Calculated properties

When KBiSe2 [R3m] is calculated with MACE-MPA-0+D3(BJ) (machine-learned potential) (remark: without LO-TO splitting), the top zone-centre optical mode is 190 cm-1. When Ga₅PAsSb₃ [R3m] (under biaxial strain of +1.6% in the (101̄0) plane) is calculated with PET-OMAD-S (machine-learned potential) (remark: without LO-TO splitting), the top zone-centre optical mode is 328 cm-1. We ran HSE06 on K₄Na₂PSb [P6̄m2] (remark: without LO-TO splitting) and found that its top zone-centre optical mode is 176 cm-1. We ran r2SCAN on Cu4PtAl5 [P4/mmm] (remark: without LO-TO splitting) and found that its top zone-centre optical mode is 355 cm-1. When ordered W₀.₅Mo₀.₅Se₂ [Cm] (at 2 GPa) is calculated with PET-OMAD-S+D3(BJ) (machine-learned potential) (remark: without LO-TO splitting), the top zone-centre optical mode is 349 cm-1. We ran PBEsol on Ni₂AgSn [Cmcm] (remark: without LO-TO splitting) and found that its top zone-centre optical mode is 237 cm-1. When Hf₅Pd [P4/mmm] is calculated with MACE-MPA-0 (machine-learned potential) (remark: without LO-TO splitting), the top zone-centre optical mode is 142 cm-1. We ran r2SCAN+rVV10 on GeHgSe₂ [R3m] (remark: without LO-TO splitting) and found that its top zone-centre optical mode is 240 cm-1. We ran PBEsol on SiC [C2/m] (uniaxial [100] strain of -1.2%) (remark: without LO-TO splitting) and found that its top zone-centre optical mode is 978 cm-1. In the lab, unstrained SiC (3-layer polytype, F-43m) shows a highest zone-centre phonon of 795 cm⁻¹ (Raman). We ran r2SCAN on Pb₆S₅Se [C2/m] (remark: without LO-TO splitting) and found that its top zone-centre optical mode is 222 cm-1. When BiAsSe₃ [R3m] is calculated with r2SCAN+D3(BJ) (remark: without LO-TO splitting), the top zone-centre optical mode is 221 cm-1. We ran MACE-MPA-0 (machine-learned potential) on CsMgZn3As3 [Pmm2] (remark: without LO-TO splitting) and found that its top zone-centre optical mode is 278 cm-1. We ran PBEsol on BaCuZnGa2 [I-4m2] (remark: without LO-TO splitting) and found that its top zone-centre optical mode is 193 cm-1. When chalcopyrite AgInTe₂ is calculated with PBEsol (remark: without LO-TO splitting), the top zone-centre optical mode is 165 cm-1. In the lab, it shows a highest zone-centre phonon of 168 cm⁻¹ (far-infrared reflectivity). We ran r2SCAN on ScZrRhCu [F4̄3m] (remark: without LO-TO splitting) and found that its top zone-centre optical mode is 231 cm-1. When HfAg3S4 [P-43m] is calculated with HSE06 (remark: without LO-TO splitting), the top zone-centre optical mode is 377 cm-1. We ran MACE-MPA-0 (machine-learned potential) on PbTe [P63/mmc] (remark: without LO-TO splitting) and found that its top zone-centre optical mode is 100 cm-1. When PbTe (rock salt, Fm-3m) is measured, the highest zone-centre phonon is 18 cm⁻¹ (5 K, optical spectroscopy). When K₂InCl₅ [C2] is calculated with PBEsol (remark: without LO-TO splitting), the top zone-centre optical mode is 292 cm-1. We ran LDA on LaH₂I [P3̄m1] (shear strain of +1.8% between the [112̄0] and [0001] directions) (remark: without LO-TO splitting) and found that its top zone-centre optical mode is 1071 cm-1. When Mg2Hg2S3Se [P3m1] is calculated with r2SCAN (remark: without LO-TO splitting), the top zone-centre optical mode is 359 cm-1. We ran PET-OMat-S+D3(BJ) (machine-learned potential) on ordered CdS₀.₈Te₀.₂ [I4̄] (remark: without LO-TO splitting) and found that its top zone-centre optical mode is 286 cm-1. When Zr₂AuC [P6₃/mmc] is calculated with PBEsol (remark: without LO-TO splitting), the top zone-centre optical mode is 538 cm-1. When InAl3As2Sb2 [R3m] (at 3 GPa) is calculated with r2SCAN (remark: without LO-TO splitting), the top zone-centre optical mode is 385 cm-1. When ScZrRu2 [P4/mmm] is calculated with MACE-MPA-0 (machine-learned potential) (remark: without LO-TO splitting), the top zone-centre optical mode is 271 cm-1.